Computed values

| compound | space group | case | measured | method | result |
|---|---|---|---|---|---|
| Li₂CdSe₂ | P-4m2 | - | - | HSE06 | calculated electronic band gap 2.5 eV |
| Sn₃SeS₂ | P2₁/c | gap: HSE06, wavelength: 1550, thickness: 500 | - | r²SCAN with independent particles and HSE06's gap, at long wavelengths | long-wavelength refractive index (IPA) 3.41; zero-frequency birefringence at the independent-particle level 0.129 |
| Lu₃GaO₆ | R-3 | - | - | r²SCAN, averaged at 300 K | direction-averaged hole mass 3.21 m₀ |
| AgErTe₂ | P-42₁m | - | - | r²SCAN+rVV10 | E_form -1.1 eV per atom |
| lanthanum tantalate | C2/c | - | - | HSE06 | calculated smallest valence-to-conduction band separation at the same k-point 5.87 eV |
| triclinic iridium ditelluride | - | - | IrTe2 (P-3m1): plasma energy 4.84 eV (roughly, in the basal plane, at 300 K, by optical reflectance, on a single crystal) | r²SCAN+rVV10, from the Fermi surface | mean plasma frequency 3.26 eV |
| SrPd₂As₂ | I4/mmm | - | - | r2SCAN | V/N 20 Å3/atom |
| RhGa₂Al | P4₂/mnm | - | - | r2SCAN | V/N 17 Å3/atom |
| Ca₂MgP₂ | Cmc2₁ | - | - | r2SCAN | V/N 24 Å3/atom |
| SrSb₃ | Pm-3m | - | - | PBEsol | E_form -0.5 eV per atom |
| CsSnSb | P2₁2₁2₁ | - | - | r²SCAN+rVV10 | V/N 45 Å3/atom |
| BaGa2GeS6 | P1 | - | - | r²SCAN+rVV10 | E_form -1.1 eV per atom |